{"compound": "KBa2SrCrTiRu2O12", "space_group": "P21/m", "method": "r2SCAN", "largest atomic moment [μB]": 1.97, "magnetisation [T]": 0.00, "lead of parallel spins over the best other order [meV per magnetic atom]": -196}
{"compound": "BaMn2N2", "space_group": "Pnma", "method": "r2SCAN", "largest atomic moment [μB]": 3.38, "magnetisation [T]": 0.00, "lead of parallel spins over the best other order [meV per magnetic atom]": -351}
{"compound": "TiPtYTe₅", "space_group": "P4/nmm", "method": "r2SCAN+rVV10", "largest atomic moment [μB]": 1.32, "magnetisation [T]": 0.00, "size of the spin polarisation at Fermi level [%]": 0.00, "lead of parallel spins over the best other order [meV per magnetic atom]": -55}
{"compound": "V₃InO₈", "space_group": "C2/c", "method": "r2SCAN+U", "largest atomic moment [μB]": 1.50, "magnetisation [T]": 0.15, "lead of parallel spins over the best other order [meV per magnetic atom]": 1}
{"compound": "V₆LiOF₂₃", "space_group": "P1", "method": "r2SCAN+U+rVV10", "remark": "the magnetic order is undecided", "largest atomic moment [μB]": 0.79, "magnetisation [T]": 0.06, "lead of parallel spins over the best other order [meV per magnetic atom]": -4}
{"compound": "NiFeY₅", "space_group": "Cc", "method": "r2SCAN", "largest atomic moment [μB]": 2.38, "magnetisation [T]": 0.00, "size of the spin polarisation at Fermi level [%]": 0.00, "lead of parallel spins over the best other order [meV per magnetic atom]": -40}
{"compound": "Mo₂O₂BrCl₅", "space_group": "P2₁", "method": "r2SCAN+U+rVV10", "largest atomic moment [μB]": 0.42, "magnetisation [T]": 0.00, "lead of parallel spins over the best other order [meV per magnetic atom]": -1}
{"compound": "MnRuO₇S", "space_group": "P-1", "method": "r2SCAN+U+rVV10", "largest atomic moment [μB]": 4.05, "magnetisation [T]": 0.00, "lead of parallel spins over the best other order [meV per magnetic atom]": -1}
{"compound": "Pt₂Co₃O₇", "space_group": "P3", "method": "r2SCAN", "remark": "the magnetic order is undecided", "largest atomic moment [μB]": 2.48, "size of the spin polarisation at Fermi level [%]": 45, "lead of parallel spins over the best other order [meV per magnetic atom]": -2}
{"compound": "FeAl2Br8", "space_group": "C2/m", "method": "r2SCAN+U+rVV10", "largest atomic moment [μB]": 3.65, "magnetisation [T]": 0.00, "lead of parallel spins over the best other order [meV per magnetic atom]": -1}
{"compound": "LaCr2B3", "space_group": "P-3m1", "method": "r2SCAN", "largest atomic moment [μB]": 2.94, "magnetisation [T]": 0.00, "lead of parallel spins over the best other order [meV per magnetic atom]": -415.9}
{"compound": "MoTa₂O₇", "space_group": "P2₁/c", "method": "r2SCAN+U+rVV10", "remark": "the magnetic order is undecided", "largest atomic moment [μB]": 1.25, "magnetisation [T]": 0.20, "size of the spin polarisation at Fermi level [%]": 100, "lead of parallel spins over the best other order [meV per magnetic atom]": 0.0}
{"compound": "Fe₄BiLaO₉", "space_group": "Pmc2₁", "method": "r2SCAN+U", "largest atomic moment [μB]": 3.92, "magnetisation [T]": 0.00, "lead of parallel spins over the best other order [meV per magnetic atom]": -210.2}
{"compound": "VNbF₆", "space_group": "P2/c", "method": "r2SCAN+U", "largest atomic moment [μB]": 2.10, "magnetisation [T]": 0.40, "size of the spin polarisation at Fermi level [%]": 100, "lead of parallel spins over the best other order [meV per magnetic atom]": 10.1}
{"compound": "FeF₃", "space_group": "I-4", "experiment": "FeF3 (Fd-3m): ordered moment 3.32 μB (for Fe, by neutron scattering); FeF3 (R-3c): saturation magnetisation 0.004 T (300 K, weak net moment of antiferromagnet)", "method": "r2SCANh", "largest atomic moment [μB]": 3.90, "magnetisation [T]": 0.00, "lead of parallel spins over the best other order [meV per magnetic atom]": -100}
{"compound": "CoFe3In4O12", "space_group": "P63/mmc", "method": "r2SCAN+U", "remark": "the magnetic order is undecided", "largest atomic moment [μB]": 3.85, "magnetisation [T]": 0.00}